Computed values

| Crystal | Symmetry | System | measured | Method | V/N [A^3/atom] |
|---|---|---|---|---|---|
| Ti | P6/mmm | at 8 GPa | Ti (P63/mmc) at ambient pressure: volume 17.66 Å³/atom (diffraction) | PBE | 16.1 |
| GeSi4 | C2/m | - | - | r2SCAN+SOC | 20.6 |
| TiNbGe2 | Cmmm | - | - | MACE-MPA-0 (machine-learned potential) | 16.6 |
| SiO2 | P6322 | under biaxial strain of +0.75% in the (11-20) plane | unstrained SiO2 (P3221): volume 13.03 Å³/atom (diffraction) | CHGNet 0.3.0 (machine-learned potential) | 16.4 |
| ordered InSb0.5As0.5 | P-4m2 | uniaxially strained by +3% along [001] | - | r2SCAN | 32.1 |
| ordered Ge0.25Si0.75 | P-4m2 | - | - | GFN1-xTB (tight binding) | 22.6 |
| NaPtFeO3 | Fddd | - | - | PBE+U | 11.8 |
| KScHf2O6 | C2/m | - | - | PBE | 16.1 |
| Au2CdSnTe4 | I-42m | under 1 GPa | - | PET-MAD-S 1.6 (machine-learned potential) | 32.6 |
| TiFeO3 | Cmcm | - | TiFeO3 (R-3): volume 10.53 Å³/atom (diffraction) | PBEsol | 9.5 |
| zincblende AlSb | - | under biaxial strain of +1.2% in the (111) plane | unstrained AlSb (F-43m): volume 28.86 Å³/atom (diffraction) | PET-OMAD-S (machine-learned potential) | 29.7 |
| Hf2SeTe3 | Pm | - | - | PBEsol | 27.9 |
| GeSiC2 | P3m1 | P3m1 order with 38% unlike pairs | - | PBEsol | 11.2 |
| Be5Sc | P6/mmm | under biaxial strain of -0.5% in the (0001) plane | - | r2SCAN | 10.3 |
| Nb2AsP | Cm | - | - | PET-OMAD-S (machine-learned potential) | 16.4 |
| SrPb3 | Pm-3m | under biaxial strain of -1% in the (001) plane | unstrained SrPb3 (P4/mmm): volume 30.84 Å³/atom (diffraction) | PBEsol | 29.9 |
| chalcopyrite AgAlS2 | - | - | volume 20.80 Å³/atom (diffraction) | SevenNet-0 (machine-learned potential) | 21.8 |
| L10 NiFe | P4/mmm | uniaxially strained by +0.8% along [001] | unstrained NiFe (P4/mmm): volume 11.49 Å³/atom (diffraction) | PBEsol | 10.8 |
| VN | P63mc | at 9 GPa | VN (Fm-3m) at ambient pressure: volume 8.77 Å³/atom (diffraction) | PBEsol | 10.0 |
| Ba2STe | R-3m | -0.75% biaxial strain in the (0001) plane | - | PBEsol+D3 | 35.7 |
| Ga2AlInN2As2 | P3m1 | - | - | RPBE+D3 | 18.3 |
| ordered CdS0.75Se0.25 | Cm | under 2 GPa | - | PET-OMAD-S (machine-learned potential) | 24.8 |
| GaAl3PAs3 | R3m | under biaxial strain of +2% in the (0001) plane | - | PET-MAD-S 1.6 (machine-learned potential) | 23.0 |
| NaOH | Pbcm | - | NaOH (P21/m): volume 10.98 Å³/atom (diffraction) | SevenNet-l3i5+D3(BJ) (machine-learned potential) | 9.6 |
| AgCuBr2 | R3m | +1.5% uniaxial strain along [0001] | - | PET-OMAD-S (machine-learned potential) | 24.9 |
| Ga3PSb2 | P3m1 | - | - | PBE | 27.1 |
| CsPbBr3 | Pnma | - | volume 39.83 Å³/atom (diffraction) | LDA | 34.3 |
| ordered Sc0.875Al0.125N | P2/m | - | - | PET-OMat-S (machine-learned potential) | 11.2 |
| Y3ScIn2N6 | Pmmm | under biaxial strain of +1% in the (001) plane | - | PET-OMAD-S (machine-learned potential) | 13.5 |
| Zr4Fe6AlSb | P-3m1 | magnetic ordering: ferromagnetic | - | LDA | 14.5 |
| Cd2SSe | P3m1 | at 1.5 GPa | - | Stillinger-Weber (force field) | 25.6 |
| GeSi3O8 | Cmmm | +0.8% biaxial strain in the (001) plane | - | rigid-ion Morse (force field) | 8.7 |